DFT results

At the PET-OMat-S (machine-learned potential) level, NiCu [I4_1/amd, no. 141] shows a cell volume per atom of 11.2 Å³ per atom.
At the DFT (PBE) level, Rh2CuAl [Pmm2, no. 25] shows a cell volume per atom of 13.6 Å³ per atom.
According to LAK, NiAs-type PtSb [P63/mmc] has a cell volume per atom of 21.9 Å³ per atom. In experiments on it, the volume is 20.10 Å³/atom (diffraction).
According to MACE-MPA-0 (machine-learned potential), antifluorite Ir2P has a cell volume per atom of 14.2 Å³ per atom. Measurements on it find a volume of 14.19 Å³/atom (diffraction).
At the PET-OMat-S (machine-learned potential) level, zinc-blende CdSe [F-43m, no. 216] shows a cell volume per atom of 29.9 Å³ per atom. Experimentally, CdSe (P63mc) has a volume of 28.05 Å³/atom (diffraction).
According to DFT (PBEsol), CaF2 [Fm-3m, no. 225] has a cell volume per atom of 13.3 Å³ per atom. When CaF2 (Fm-3m) is measured, the volume is 13.59 Å³/atom (diffraction).
According to revPBE, ordered In0.5Ga0.5N [P-4m2, no. 115] has a cell volume per atom of 14.3 Å³ per atom.
At the MACE-MPA-0 (machine-learned potential) level, GaBPSb [P3m1, no. 156] shows a cell volume per atom of 19.9 Å³ per atom.
At the PET-MAD-S 1.6 (machine-learned potential) level, Ti2NbCN2 [I4/mmm, no. 139] shows a cell volume per atom of 10.2 Å³ per atom.
At the rigid-ion Morse (force field) level, MgZn2O3 [P3m1, no. 156] (+1.5% uniaxial strain along [0001]) shows a cell volume per atom of 11.9 Å³ per atom.
According to DFT (PBE), HfRuPtSi2 [I-4m2] has a cell volume per atom of 15.7 Å³ per atom.
At the DFT-LDA level, CsCl-type ScAg shows a cell volume per atom of 18.6 Å³ per atom. When it is measured, the volume is 19.86 Å³/atom (diffraction).
According to r2SCAN meta-GGA, zinc-blende Sn0.5Ge0.5 has a cell volume per atom of 28.8 Å³ per atom.
At the CHGNet 0.3.0 (machine-learned potential) level, argutite (GeO2) shows a cell volume per atom of 9.7 Å³ per atom. In the lab, it shows a volume of 9.23 Å³/atom (diffraction).
According to SCAN, AlSb [F-43m, no. 216] has a cell volume per atom of 29.4 Å³ per atom. As measured, it has a volume of 28.86 Å³/atom (diffraction).
At the PBEsol+D3(BJ) level, rock-salt MgS [Fm-3m, no. 225] shows a cell volume per atom of 16.7 Å³ per atom. Experiment gives MgS (Fm-3m) a volume of 17.61 Å³/atom (diffraction).
At the AM05 level, hexagonal WN [P-6m2, no. 187] shows a cell volume per atom of 10.1 Å³ per atom. When it is measured, the volume is 10.23 Å³/atom (diffraction).
At the DFT-LDA level, In2NP [P-4m2, no. 115] shows a cell volume per atom of 19.3 Å³ per atom.
According to r2SCAN meta-GGA, RbN3 [R-3m, no. 166] has a cell volume per atom of 23.5 Å³ per atom.
At the DFT (PBEsol) level, HfMoC [P3m1, no. 156] shows a cell volume per atom of 13.8 Å³ per atom.
At the DFT (PBE) level, diamond cubic Sn shows a cell volume per atom of 37.0 Å³ per atom. When it is measured, the volume is 34.19 Å³/atom (diffraction).
According to DFT (PBEsol), LiYTe2 [R-3m, no. 166] has a cell volume per atom of 27.5 Å³ per atom.
According to DFT (PBE), V2TlS2 [I4/mmm, no. 139] has a cell volume per atom of 19.5 Å³ per atom.
At the PET-MAD-S 1.6 (machine-learned potential) level, LiScS2 [R-3m, no. 166] (+1.5% uniaxial strain along [1-100]) shows a cell volume per atom of 18.1 Å³ per atom.